Calculated properties

Formula & Symmetry & Case & Method & Remark & Result & measured \\
\hline
Ti3WC4 & R-3m & C_i^× defect, supercell of 32 atoms & PBEsol & - & density of states within about 0.4 eV of the Fermi level 0.296 states/eV per atom & - \\
Ge3C & R3m & neutral Ge-on-C antisite, 28-atom cell & GFN1-xTB (tight binding) & - & density of states within about 0.4 eV of the Fermi level 0.229 states/eV per atom & - \\
SnInAg6 & Pmm2 & V_Sn^× defect, supercell of 32 atoms & PBE & - & density of states within about 0.4 eV of the Fermi level 0.283 states/eV per atom & - \\
ε-dititanium nitride & P4_2/mnm & V_Ti^× defect, supercell of 24 atoms & PBE & - & density of states within about 0.4 eV of the Fermi level 0.632 states/eV per atom & - \\
La5Sb3 & P6_3/mcm & La_i^× defect, supercell of 32 atoms & BLYP & - & density of states within about 0.4 eV of the Fermi level 1.048 states/eV per atom & - \\
Zr2Ga & I4/mcm & - & PBE & - & density of states within about 0.4 eV of the Fermi level 1.023 states/eV per atom & - \\
MgLaTl & P-62m & - & PBE+D3(BJ) & - & density of states within about 0.4 eV of the Fermi level 0.505 states/eV per atom & - \\
ordered SnSSe0.5Te0.5 & P3m1 & Ga_Sn defect (next to 3 S and 3 Te), with 12.5% gallium and +1% equibiaxial strain parallel to (0001) in the ordered crystal's frame & LDA & doubtful: the average over energy may be far from the value at the Fermi level itself, and can even change the other way & density of states within about 0.4 eV of the Fermi level 0.206 states/eV per atom & - \\
hexagonal MnFeP & P-62m & - & r²SCAN & - & density of states within about 0.4 eV of the Fermi level 0.349 states/eV per atom; spin polarisation near the Fermi level 3.11 %; largest spin moment on one atom 3.227 μB & MnFeP (Pnma): ordered moment 2.6 μB (for Mn) \\
Rh2LiSi2 & P4/mbm & V_Rh^× defect, supercell of 30 atoms & LDA & - & density of states within about 0.4 eV of the Fermi level 0.278 states/eV per atom & - \\
MoW2TaS8 & Pmm2 & As_S defect (next to 2 Ta and 1 W), on 1 of 16 sublattice sites & LDA & - & density of states within about 0.4 eV of the Fermi level 0.277 states/eV per atom & - \\
ordered Ge1.5Si1.5C & P3m1 & V_Ge^× defect (next to 1 C), supercell of 32 atoms & LDA & - & density of states within about 0.4 eV of the Fermi level 0.152 states/eV per atom & - \\
hexagonal dipalladium silicide & - & Bi_Si defect (site 2 of 2), x_Bi = 16.7% & PBEsol & - & density of states within about 0.4 eV of the Fermi level 0.180 states/eV per atom & - \\
Li (elemental lithium) & R-3m & Li_i^× defect, 36-atom simulation cell, +2% equibiaxial strain parallel to (111) & PBEsol & - & density of states within about 0.4 eV of the Fermi level 0.468 states/eV per atom & - \\
Ta3NiSi4 & Pm & - & r²SCAN & - & density of states within about 0.4 eV of the Fermi level 0.401 states/eV per atom & - \\
AuMgNa4 & I422 & Mn_Mg defect, on 1 of 4 sublattice sites & PBEsol & - & density of states within about 0.4 eV of the Fermi level 0.438 states/eV per atom; spin polarisation near the Fermi level -12.86 %; net spin moment of the cell 4.285 μB; largest spin moment on one atom 4.040 μB & - \\
NbBaO3 & P6_3/mmc & - & AM05 & - & density of states within about 0.4 eV of the Fermi level 0.228 states/eV per atom & - \\
TaIrSi & Pnma & Ga substituting for Si, 25% Ga & PBEsol & - & density of states within about 0.4 eV of the Fermi level 0.406 states/eV per atom & - \\
CSi5 & P-6m2 & V_Si^× defect (site 4 of 5), supercell of 36 atoms & LAK & - & density of states within about 0.4 eV of the Fermi level 0.166 states/eV per atom & - \\
CaSiGe & R3m & Sb substituting for Ge, 25% Sb & LDA (VWN) & - & density of states within about 0.4 eV of the Fermi level 0.348 states/eV per atom & - \\
GeSi4C & P3m1 & Si_Ge^× defect, supercell of 24 atoms & GFN1-xTB (tight binding) & - & density of states within about 0.4 eV of the Fermi level 0.091 states/eV per atom & - \\
Ti3Zr2HfN6 & P3m1 & O_N defect (site 2 of 6), x_O = 16.7% & r²SCAN & - & density of states within about 0.4 eV of the Fermi level 0.385 states/eV per atom & - \\
MoB (molybdenum monoboride) & I4_1/amd & - & PBE & - & density of states within about 0.4 eV of the Fermi level 0.350 states/eV per atom & - \\
Cd3Au & Pm-3m & - & PBEsol & - & density of states within about 0.4 eV of the Fermi level 0.241 states/eV per atom & - \\